L12 PtCu3, on the lattice of PtNi3
functional: WC
remark: doubtful
mean Fermi velocity: 5.931 10⁵ m/s

EuHfO2Cl2 in No. 99
functional: DFT-r2SCAN
computed band gap: 0.00 eV

Cs2Y2S3O in No. 6
functional: DFT-PBE
electron effective mass: 0.53 electron masses

Ge6SiO8 in No. 186
functional: SevenNet-l3i5 (machine-learned potential)
volume: 17.1 Å³ per atom

B2 YZn in Pm-3m
functional: DFT-r2SCAN
elastic constant C44: 50.37 GPa
Poisson's ratio (Hill average): 0.253
longitudinal speed of sound in a polycrystal: 4.561 km/s
transverse speed of sound in a polycrystal: 2.622 km/s
elastic Debye temperature: 306.7 K
measured: C44 47.3 GPa (single crystal, single-crystal measurement), Debye temperature 307 K (from the elastic constants, on a single crystal)

lead monoselenide (PbSe), sheet
functional: DFT-PBEsol
lattice constant a: 4.324 Å
mean distance to the nearest neighbour: 2.790 Å
height between the outermost atoms: 2.836 Å

hcp elemental ruthenium in No. 194, -1.5% biaxial strain in the (10-10) plane
functional: rSCAN
density of states within about 0.2 eV of the Fermi level: 0.754 states/eV per atom
mean Fermi velocity: 6.858 10⁵ m/s

Sr3Zr2TiO9 in No. 65, +0.75% shear strain between [010] and [100]
functional: AM05
remark: doubtful: the cell may not be fully relaxed
hole mass (harmonic mean over directions): 1.374 m_e

Sr2TeSeO6 in Pm
functional: DFT-PBEsol
mean distance from the Sr site to its first shell of neighbours: 2.702 Å

ordered Sn1.5Ge1.5P4 in No. 146
functional: revPBE+D3(BJ)
volume: 20.1 Å³ per atom

Na3As-type trisodium phosphide
functional: DFT-PBEsol
density: 1.807 g/cm³
mean distance to the nearest neighbour: 2.865 Å
lattice constant a: 4.920 Å
lattice constant c: 8.763 Å
mean distance from the P site to its 11 nearest neighbours: 3.050 Å
measured: density 1.75 g/cm³ (X-ray density), a = 4.98, c = 8.797 Å (Na3As type)

TiBr3, sheet, -0.75% uniaxial strain along a shortest lattice vector
functional: DFT-PBEsol
density of states within about 0.2 eV of the Fermi level: 0.497 states/eV per atom
spin polarisation near the Fermi level: 99.67 %
largest spin moment on one atom: 0.774 μB
energy relative to the unstrained cell: 0.203 meV/atom
uniaxial stress, positive in tension: -0.225 N/m

Zr3Ga2 in No. 127, +3% shear strain between [100] and [001]
functional: DFT-r2SCAN
mean distance to the nearest neighbour: 2.703 Å
shortest distance from Zr to its first shell of neighbours: 2.757 Å
longest distance from Zr to its first shell of neighbours: 3.706 Å

nickel disilicide (NiSi2) in No. 225
functional: DFT-PBE
remark: without LO-TO splitting
highest zone-center phonon: 314 cm⁻¹

VTe2, sheet, +2.25% uniaxial strain in its plane, at right angles to a shortest lattice vector, other dimensions held
functional: DFT-PBE
mean distance to the nearest neighbour: 2.710 Å
height between the outermost atoms: 3.433 Å
shortest distance from Te to its first shell of neighbours: 2.710 Å
longest distance from Te to its first shell of neighbours: 2.727 Å

ordered Si0.5Ge0.5O2 in No. 65, -2.25% biaxial strain in the (001) plane
functional: DFT-PBEsol
lowest optical phonon at the zone centre (negative if imaginary): 174.2 cm⁻¹
mean electronic relative permittivity: 3.838
long-wavelength refractive index (mean over directions): 1.959

ordered In0.75Ga0.25Sb in No. 25
functional: DFT-PBE
volume: 35.2 Å³ per atom

ordered Hg0.5Zn0.5Se in No. 156
functional: DFT-PBEsol
remark: doubtful
elastic constant C44: 16.66 GPa
Poisson's ratio (Hill average): 0.354
longitudinal speed of sound in a polycrystal: 3.399 km/s
transverse speed of sound in a polycrystal: 1.616 km/s
elastic Debye temperature: 183.7 K

Al4ZrC4 in P-3m1, at 16 GPa
functional: LAK
density of states within about 0.4 eV of the Fermi level: 0.100 states/eV per atom

K3PtFeO4 in Cmcm
functional: PBE+U
formation energy: -1.44 eV per atom

ordered W0.5Mo0.5Co3 in No. 123
functional: DFT-PBEsol
formation energy: -0.07 eV per atom

WGeSi in No. 107, -0.75% biaxial strain in the (001) plane
functional: DFT-PBE
volume: 14.4 Å³ per atom

CuBSe2 in No. 156
functional: PET-OMAD-S (machine-learned potential)
volume: 17.1 Å³ per atom

face-centered cubic iridium
functional: DFT-r2SCAN
density of states within about 0.2 eV of the Fermi level: 0.873 states/eV per atom
mean Fermi velocity: 8.242 10⁵ m/s
shear modulus (Hill average): 232.8 GPa
Young's modulus (Hill average): 576.0 GPa
elastic constant C11: 621.0 GPa
elastic constant C12: 236.9 GPa
measured: shear modulus 210 GPa (fcc), Young's modulus 517 GPa (fcc, 293 K, static), C11 580 GPa (single crystal, 300 K), C12 242 GPa (single crystal, 300 K)